First-principles data

1. AgNiPt2 in R-3m, #166: GGA-PBEsol atomic volume 14 Å3/atom
2. MoMn2Ga in Fm-3m: GGA-PBEsol magnetic moment per atom 0.2 μ_B/atom
3. Mn4UP2 in P42/mnm, #136, neutral missing uranium atom, 28-atom cell, from the pure elements: MS-PBEl (remark: doubtful: it includes the strain energy of another functional's geometry) formation enthalpy 1.8 eV
4. PdRb2F6 in Fm-3m, #225, (111) facet, 9.9 Å film: BEEF-vdW ionisation energy 7.3 eV
5. ordered SnGe1.5Si0.5N4 in Imm2, #44, neutral missing nitrogen atom (next to 2 Ge and 2 Sn), 28-atom cell, from the pure elements: MACE-MPA-0 (machine-learned potential) formation enthalpy 1.5 eV
6. CaPtPdIn in F-43m, (110) surface, 7.1 Å film: r²SCAN+SOC surface energy 0.8 J/m2
7. ordered Mg0.5Cd0.5Se0.5Te0.5 in R3m, #160, substitutional zinc impurity at the cadmium site, 12.5% Zn: HSE computed largest eigenvalue gap in the neighborhood of the Fermi level 1.851 eV, computed ε(lowest unoccupied) − ε(highest occupied) 1.851 eV
8. Ca2SrBa3 in P4/mmm, #123, (110) facet, 13.2 Å film: GGA-PBEsol DOS within ~0.2 eV of EF 1.582 states/eV per atom
9. SnIn2Au2Pd3 in R3m, #160, (11-20) facet, 11.1 Å film: GGA-PBEsol average distance from each atom to its closest neighbor 2.688 Å, distance between the top and bottom atomic planes of the slab 9.990 Å, minimum interatomic distance 2.605 Å
10. PdLaMg2 in Cmcm, #63: GGA-PBEsol DOS within ~0.2 eV of EF 0.593 states/eV per atom
11. Cs2TeCl4Br2 in I4/mmm, (100) surface, 3.8 Å film: GGA-PBEsol surface energy 0.1 J/m2
12. Ca3SiO in Imma, Ti substituting for Ca (11-fold site), 16.7% Ti: r²SCAN unit-cell parameter a 6.644 Å, b-axis lattice constant 8.889 Å, length of lattice vector c 6.644 Å, average bond length at the dopant site (2 nearest neighbors) 2.164 Å, atomic volume change ΔΩ/Ω0 -5.396 %
13. BiCa2SbO6 in R-3, #148, substitutional arsenic impurity at the antimony site, 1 in 4: r²SCAN substitution energy E_sub 1.3 eV
14. NbCoGe2 in P4/nmm, #129: r²SCAN atomic volume 15 Å3/atom
15. ZnPt2IrSc4 in R-3m, #166, substitutional magnesium impurity at the scandium site (8-fold site), 1 in 16: vdW-DF-C09 DOS within ~0.4 eV of EF 0.532 states/eV per atom
16. NiPdLaGe2 in P4/nmm, #129, (100) facet, 4.2 Å film: GGA-PBEsol surface energy 1.4 J/m2
17. BiWSc2O8 in Cmmm, #65, (010) facet, 6.9 Å film: r²SCAN surface energy 0.6 J/m2
18. In2ZnAg4 in C2/m, #12, (001) facet, 14.6 Å film: HSE12s computed band gap Eg 0.0 eV
19. super-Cmcm indium antimonide, substitutional tellurium impurity at the indium site (site 2 of 2), 1 in 12: PET-OMat-S (machine-learned potential) (remark: doubtful: this method may have relaxed the cell to another structure than the given one) substitution energy E_sub 0.1 eV
20. AuV2S4 in Imm2, #44, neutral missing sulfur atom (4-fold site), 35-atom cell, from the pure elements: MACE-MPA-0 (machine-learned potential) formation enthalpy 2.1 eV
21. IrYCa in F-43m, #216, (110) facet, 21.4 Å film: r²SCAN+D3(BJ)-ATM+SOC work function Φ 3.0 eV
22. barium molybdate (BaMoO4) in C2/c, #15, substitutional iridium impurity at the molybdenum site, 1 in 4: DD-r²SCANH (remark: doubtful) computed largest eigenvalue gap in the neighborhood of the Fermi level 3.160 eV [measured: undoped BaMoO4 (scheelite, I41/a): optical gap 4.3 eV (powder, solid-state synthesis at 900 C, crystallite size 154 nm, UV-Vis absorption)]
23. AlLuB2O6 in R-3, #148, substitutional nitrogen impurity at the oxygen site, 1 in 24: r²SCAN+D3(BJ) total spin magnetic moment of the cell 1 μB, largest single-site spin moment (m_max) 0.489 μB
24. Ga8Cu3Ge4 in C2, #5: PET-OMat-S (machine-learned potential) polycrystalline transverse sound velocity 1.736 km/s, elastic Debye temperature θD 223.1 K
25. NiGeO3 in R-3: LDA+U+SOC largest single-site spin moment (m_max) 1.762 μB, maximum absolute local orbital moment 0.227 μB
26. InMgSr3 in Cmcm, #63: HSE computed band gap Eg 0.0 eV
27. GaIrZr4 in I422, #97, (100) facet, 9.9 Å film: r²SCAN-L (remark: doubtful: it includes the strain energy of another functional's geometry) surface energy 1.9 J/m2
28. TiAsS4 in P2/m: r²SCAN+D3(BJ) atomic volume 20 Å3/atom
29. ordered Cd0.5Zn0.5S0.5Se0.5 in Pm, #6: DD-PBE0 computed largest eigenvalue gap in the neighborhood of the Fermi level 1.919 eV, computed ε(lowest unoccupied) − ε(highest occupied) 1.919 eV [measured: Cd0.5Zn0.5S0.5Se0.5 (wurtzite, P63mc): band gap 2.43 eV (film, 300 K, optical transmission)]
30. PbSr2B3P3O15 in C2, #5: TM electron band mass 1.98 m0
31. CaCoNiGe2 in I-4m2, Fe substituting for Co, 1 in 5: GGA-PBEsol DOS within ~0.4 eV of EF 0.663 states/eV per atom, degree of spin polarisation around EF 3.28 %, total spin magnetic moment of the cell 2.941 μB, largest single-site spin moment (m_max) 0.754 μB
32. AuSb in R-3m, #166, substitutional bismuth impurity at the antimony site, 1 in 14: GAM DOS within ~0.4 eV of EF 0.470 states/eV per atom